scheelite-type LiGdF4
functional: BEEF-vdW
G_iso: 31.9 GPa
polycrystalline Young's modulus E: 83.5 GPa
orientation-averaged Poisson's ratio: 0.308
elastic stiffness c11: 107 GPa
elastic stiffness c12: 47.8 GPa
elastic stiffness c13: 52.9 GPa

half-Heusler HfCoSb
functional: LAK
elastic stiffness c33: 286 GPa
elastic stiffness c44: 77.0 GPa
elastic stiffness c66: 77.0 GPa

Y5Pb3 (P63/mcm)
functional: PBEsol
average volume per atom: 28.4 Å3/atom

CsVO3 (Pbcm)
functional: PBE
remark: it relaxed far from the starting structure
lattice parameter a: 5.950 Å
b-axis length: 13.385 Å
c lattice constant: 5.746 Å
measured: a = 5.393, b = 12.249, c = 5.786 Å (diffraction, on the paper's own axes)